Calculations on AlMoTi$_{2}$N$_{2}$ in Imm2, orthorhombic with r2SCAN+SOC yield an enthalpy of formation of -0.9 eV/atom.

Calculations on Sn2GeSiO8 in Cmmm with LDA yield a calculated energy band gap of 1.8 eV.

With PET-OMAD-S (machine-learned potential), we obtain for CdMgBa in P$\bar{6}$m2, hexagonal a B$_{0}$ of 20 GPa.

With EAM (force field), we obtain for AuTa$_{4}$ in Fmmm, orthorhombic (remark: doubtful: it relaxed to a cell whose proportions differ from the given one's by over 8%) a wavenumber of the lowest-lying optical phonon at the Brillouin zone centre (negative if imaginary) of 29.81 1/cm.

Calculations on Hf$_{2}$Te$_{2}$Se$_{5}$S$_{3}$ in P1, triclinic with SevenNet-l3i5+D3(BJ) (machine-learned potential) yield a B$_{0}$ of 32 GPa.

With rev-vdW-DF2, we obtain for LaIBr$_{2}$ in Cmc2$_{1}$, orthorhombic a B$_{0}$ of 21 GPa.

Calculations on Sb2Se3 in P21/m with PET-OMAD-S (machine-learned potential) yield a volume of 28 Å³ per atom. Experimentally, Sb2Se3 (Pnma) has a volume of 27.09 Å³/atom (diffraction).

With LDA, we obtain for Sc2TeSe3 in P1 (-4.5% biaxial strain in the (010) plane) an E$_{strained}$ − E$_{unstrained}$ of 27.32 meV per atom and a ⟨σ$_{∥}$⟩ (tension positive) of -4.244 GPa.

Calculations on Al4NP3 in R3m with PBEsol yield a B$_{0}$ of 98 GPa.

With PBEsol, we obtain for AlSr$_{2}$O$_{3}$H in I4mm, tetragonal (biaxially strained by +3% in the (110) plane, cell otherwise fixed) a wavenumber of the lowest-lying optical phonon at the Brillouin zone centre (negative if imaginary) of 108.1 1/cm, a direction-averaged optical dielectric constant of 3.851 and an orientationally averaged refractive index in the long-wavelength limit of 1.962.

Calculations on InCdSbSe in R3m, rhombohedral with TASK yield a calculated energy band gap of 0.8 eV.

Calculations on Zn$_{4}$TaZr in F$\bar{4}$3m, cubic with HSE12s yield a density of states N(E) averaged over approximately E$_{F}$ ± 0.2 eV of 0.757 states/eV per atom.

Calculations on SrCuAgGeS3Se in P1 with PET-OMat-S (machine-learned potential) yield a volume of 23 Å³ per atom.

With PET-OMAD-S (machine-learned potential), we obtain for Y2ScAl6 in P6/mmm a B$_{0}$ of 73 GPa.

Calculations on Cd2SiO4 in I4/mmm with vdW-DF3-opt2 yield a volume of 11 Å³ per atom.

With HSE06+D3(BJ), we obtain for Zr$_{3}$HfS$_{2}$Se$_{4}$Te$_{2}$ in Cm, monoclinic an enthalpy of formation of -1.5 eV/atom.

With MACE-MPA-0 (machine-learned potential), we obtain for Pt$_{5}$TiP in P4/mmm, tetragonal (+2.25% shear, axes [110] and [001]) an E$_{strained}$ − E$_{unstrained}$ of 1.218 meV per atom and a stress in shear of 1.125 GPa.

Calculations on Ba$_{4}$P$_{2}$ClBr in P2/m, monoclinic with LDA (remark: doubtful) yield a hole conductivity effective mass (directional harmonic mean) of 1.375 m_0.

Calculations on CrB-type strontium monosilicide in Cmcm, orthorhombic with HISS yield a wavenumber of the lowest-lying optical phonon at the Brillouin zone centre (negative if imaginary) of 114.2 1/cm.

Calculations on rock-salt titanium mononitride in Fm$\bar{3}$m, cubic (under biaxial strain of -2.4% in the (111) plane) with GFN1-xTB (tight binding) yield an E$_{strained}$ − E$_{unstrained}$ of 12.78 meV per atom and a ⟨σ$_{∥}$⟩ (tension positive) of -10.12 GPa.

Calculations on In$_{4}$YLa$_{3}$S$_{12}$ in Pm, monoclinic with HSE06 yield a calculated smallest valence-to-conduction band gap at the same k-point of 2.445 eV.

With optB88-vdW, we obtain for BiSbTe$_{3}$ in P2/m, monoclinic (under 1 GPa) a volume of 35 Å³ per atom.

With r2SCANh+SOC, we obtain for Sr4Ta2O9 in P63/m a calculated smallest valence-to-conduction band gap at the same k-point of 5.820 eV.

With PBEsol, we obtain for Y$_{2}$CF$_{2}$ in P$\bar{3}$m1, trigonal (remark: without LO-TO splitting) an ω$_{max}$(Γ) of 546 1/cm.

With LDA, we obtain for HfScN$_{2}$ in R$\bar{3}$m, rhombohedral a density of states N(E) averaged over approximately E$_{F}$ ± 0.2 eV of 0.226 states/eV per atom and an average Fermi velocity of 8.567 10⁵ m/s.

Calculations on Rh$_{4}$Zr$_{4}$Zn$_{3}$Mg in I4mm, tetragonal with HSE06 yield a density of states N(E) averaged over approximately E$_{F}$ ± 0.4 eV of 0.452 states/eV per atom and a mixing enthalpy with respect to P4/nmm MgZrRh and P4/nmm ZnZrRh of -2.223 meV per atom.

With PBEsol, we obtain for anti-ThCr2Si2-type BiGd$_{2}$O$_{2}$ (+1% strain along [001], no Poisson relaxation) a wavenumber of the lowest-lying optical phonon at the Brillouin zone centre (negative if imaginary) of 55.15 1/cm.

Calculations on Y4NbV3Si4 in I-42m with r2SCAN (remark: doubtful: two programs disagree under PBEsol) yield a density of states N(E) averaged over approximately E$_{F}$ ± 0.4 eV of 0.562 states/eV per atom.

With HSE06, we obtain for GeTa3C3Sn in Amm2 an enthalpy of formation of 0.4 eV/atom.

With PET-OMAD-S (machine-learned potential), we obtain for In$_{2}$ScYN$_{4}$ in P4mm, tetragonal (-3% strain along [001], no Poisson relaxation) an E$_{strained}$ − E$_{unstrained}$ of 12.33 meV per atom and a tension-positive uniaxial stress of -11.07 GPa.

With BLYP, we obtain for ScLaS$_{3}$ in Cmcm, orthorhombic an enthalpy of formation of -2.1 eV/atom.

With BEEF-vdW, we obtain for ZnHg$_{2}$CdTe$_{4}$ in Amm2, orthorhombic a G$_{H}$ of 12.76 GPa, a Hill-averaged Young's modulus of 33.80 GPa, a maximum phonon frequency at Γ (simulation cell) of 142.2 1/cm, a mixing enthalpy with respect to Amm2 Cd$_{3}$ZnTe$_{4}$ and Amm2 Hg$_{3}$ZnTe$_{4}$ of 1.169 meV per atom, a Poisson's ratio (Voigt–Reuss–Hill average) of 0.324 and a polycrystalline P-wave velocity of 2.792 km s⁻¹.